First-principles data

Crystal; Symmetry; Case; Method; Remark; Result; expt.
NaAg2TlSe2; P-3m1; (11-20) face, d_slab = 6.7 Å; r2SCAN; -; calculated band-gap energy 1.1 eV; -
Y3Sc2GaN6; Cm; carbon-for-nitrogen substitution (C_N) (next to 2 Ga, 3 Sc and 1 Y), 1/18 substitution; HSE06; -; energy of substitution 3.5 eV; -
RbFeS2O8; P-3; neutral iron antisite on the sulfur site (Fe_S), relative to the pure elements, supercell of 36 atoms; PBEsol; not the ground state; E_form 3.0 eV; -
SrNiO3; Pnma; (0 0 1) face, d_slab = 10.7 Å; HSE06; -; VBM depth below vacuum 7.1 eV; -
B3P2N; Cmcm; -; r2SCAN+rVV10; doubtful: the cell and its end members may not have kept one structure; energy of mixing ΔE_mix (reference states: BN and BP, both in space group P63/mmc) 151.4 meV atom⁻¹; -
Zr5Zn; P4/mmm; (1 1 0) face, d_slab = 4.5 Å; r2SCAN+rVV10+SOC; -; E_vac − E_F 4.1 eV; -
tetradymite-type Sb2SeTe2; R-3m; Ga substituting for Sb, 1 in 14; HSE12s; -; "calculated max. energy gap near E_F 0.639 eV; calculated E_gap (HOMO-LUMO) 0.639 eV"; undoped Sb2SeTe2 (R-3m): band gap = 0.34 eV (296 K, optical transmission)
Cs2AgGaCl6; Fm-3m; (1 1 0) face, d_slab = 10.8 Å; HSE06; -; "mean NN distance 2.628 Å; z_max − z_min of the slab's atomic positions 10.62 Å; minimum distance between any two atoms 2.237 Å"; -
ZnN6; C2; neutral nitrogen monovacancy (V_N) (site 8 of 8), 42-atom simulation cell, Zn-rich chemical potentials; r2SCAN; -; E_form 0.6 eV; -
La5Co2Te; Fmmm; nickel-for-cobalt substitution (Ni_Co), 1/8 substitution; r2SCAN; -; DOS near E_F (about ±0.4 eV) 0.910 states/eV per atom; -
Mn2Co; I41/amd; (0 0 1) face, d_slab = 15.6 Å; PBEsol; "not the ground state; doubtful"; "DOS near E_F (about ±0.2 eV) 0.997 states/eV per atom; spin polarization near the Fermi level 2.50 %; largest local spin magnetic moment μ_spin 3.185 Bohr magnetons"; -
La8Rh5Ag; I-4; Cu substituting for Rh (site 2 of 2), 1 in 10; HSE06; doubtful: it includes the strain energy of another functional's geometry; energy of substitution 1.9 eV; -
Pb3SnS4; P-1; neutral lead antisite on the tin site (Pb_Sn), relative to the pure elements, supercell of 32 atoms; r2SCAN; -; E_form -0.6 eV; -
V4Rh5; -; (100)-oriented slab, thickness ≈ 8 Å, indexed as {110} in the underlying cubic cell, Ir substituted for the outermost Rh; PBEsol; -; E_vac − E_F 4.7 eV; -
Zr5SeS3; Cm; -; MACE-MPA-0 (machine-learned potential); -; formation energy -1.3 eV/atom; -
hexagonal Tb2O3; -; (0001) face, d_slab = 5.8 Å; PBEsol+U; doubtful: the run may have ended in a false, metastable or unconverged electronic or spin state; E_vac − E_F 4.0 eV; Tb2O3 (Ia-3): work function = 2.1 eV (apparent (Richardson) work function, thermionic emission)
CrMnSe4; -; neutral Mn vacancy in a sheet, 36-atom cell; PBEsol; -; E_vac − E_F 5.4 eV; -
Sr5InAl8; R-3m; -; r2SCAN; -; DOS near E_F (about ±0.4 eV) 0.416 states/eV per atom; -
Ga6AlAs4Sb3; P1; neutral Ga-on-Sb antisite (site 3 of 3), 28-atom cell, from the pure elements; LDA; doubtful: it includes the strain energy of another functional's geometry; E_form 1.2 eV; -
V2W5Mo5; C2/m; neutral Mo vacancy (site 3 of 3), 36-atom cell, from the pure elements; r2SCAN+SOC; doubtful: it includes the strain energy of another functional's geometry; E_form 4.0 eV; -
Ca2Pd2Cu; Immm; neutral Pd vacancy, 30-atom cell, from the pure elements; PBEsol; -; E_form 1.8 eV; -
Bi2S2Te; R3m; -; HSE06+D3; -; mean atomic volume 29 A^3/atom; -
WPtCu; P4/nmm; (1 0 0) face, d_slab = 6.9 Å; vdW-DF; -; E_vac − E_F 4.4 eV; -
Ba3CaRu2O9; P63/mmc; Te substituting for Ru, 1 in 4; HSE06; "not the ground state; doubtful"; calculated max. energy gap near E_F 1.276 eV; -
Rb2MgCl2I2; I4/mmm; (1 0 0) face, d_slab = 12.7 Å; PBEsol; -; CBM depth below vacuum 2.2 eV; -
CrRu3; P-6m2; tungsten-for-chromium substitution (W_Cr), 1/9 substitution; MS-PBEl; doubtful: it includes the strain energy of another functional's geometry; energy of substitution -0.3 eV; -
Au3Ag3Al2; P-62m; (10-10) face, d_slab = 12.5 Å; PBEsol; -; E_vac − E_F 4.7 eV; -
TaMo5; P-3m1; -; PBEsol; -; "DOS near E_F (about ±0.2 eV) 0.532 states/eV per atom; modulus of rigidity (Hill average) 117.6 GPa; Young's modulus (Voigt–Reuss–Hill average) 307.8 GPa; elastic constant C11 415.6 GPa; elastic constant C12 186.3 GPa; elastic constant C13 201.7 GPa"; -
Al8NP7; P-4m2; neutral nitrogen monovacancy (V_N), cell size N_atoms = 64; PBEsol; -; "calculated max. energy gap near E_F 0.980 eV; calculated E_gap (HOMO-LUMO) 0.000 eV"; -
MgHg6Te7; Cm; selenium-for-tellurium substitution (Se_Te) (site 7 of 7), 1/21 substitution; PBEsol+D3; -; energy of substitution -0.2 eV; -
Co7Cu; Fm-3m; neutral Co vacancy (next to 12 Co), 32-atom cell; r2SCAN+rVV10; doubtful; M_tot per cell 50.59 Bohr magnetons; -
HfPo; P63/mmc; (11-20) face, d_slab = 7.4 Å; r2SCAN+SOC; -; DOS near E_F (about ±0.4 eV) 0.518 states/eV per atom; -